Computed values

Compound	Symmetry	System	Theory	Remark	Result	expt.
TiRuFe2	P4/mmm	-	revTPSS	not the ground state	calculated band gap 0.00 eV	-
tetradymite-type Bi2Te2Se	#166	+1.5% strain applied along the [11-20] axis	HSE06+D3	-	calculated band gap 0.56 eV	unstrained Bi2Te2Se (R-3m): band gap 0.29 eV (maximum of Bi2Te3-Bi2Se3 solid solutions, near this composition)
Mo2NbHfN4	#156	-	AM05	-	calculated band gap 0.00 eV	-
cubic niobium(IV) carbide	-	+3.38% [110]/[001] shear strain	MEAM (force field)	-	energy relative to the unstrained cell 7.278 meV/atom; shear stress 5.787 GPa	-
double perovskite NbLa2LiO6	-	-	SevenNet-0 (machine-learned potential)	-	volume 13.3 Å³ per atom	-
CaBaNH	#186	-	LAK	-	calculated smallest direct gap 2.141 eV	-
Al3CuAs2S2	#115	-	hybrid DFT (HSE06)	-	calculated smallest direct gap 2.319 eV; hole mass (harmonic mean over directions) 0.438 m_e	-
silicon(IV) sulfide	#15	-	MACE-MPA-0 (machine-learned potential)	-	formation energy -0.44 eV per atom	SiS2 (Ibam): formation enthalpy -250 kJ/mol, or -0.88 eV/atom (298 K, thermochemical tables)
Al2Co3	#123	(001) in-plane biaxial strain of +1.5%, no out-of-plane cell relaxation	DFT (LDA)	-	net magnetic moment 0.38 μB per atom	-
Pt2CoTi2Si4	#164	-	r2SCAN+rVV10	-	volume 15.5 Å³ per atom	-
BiSbTe3	#12	-	rev-vdW-DF2	-	volume 33.2 Å³ per atom	-
Al2Sc2YN5	#12	(001) in-plane biaxial strain of +1%, no out-of-plane cell relaxation	hybrid DFT (HSE06)	-	calculated band gap 1.89 eV	-
BiSnAu	#166	-	r2SCAN+rVV10	-	density 10.32 g/cm³; mean distance to the nearest neighbour 2.815 Å; lattice constant a 4.476 Å; lattice constant c 29.20 Å; shortest distance from Au to another atom 2.748 Å	-
GaCa2NaO4	#121	-	DFT (LDA)	-	volume 14.0 Å³ per atom	-
PbP2O6F2	#147	-	r2SCAN+D3(BJ)	-	formation energy -2.17 eV per atom	-
PbCdSSe	#160	-	DFT-PBEsol	-	mean electron effective mass 0.21 electron masses	-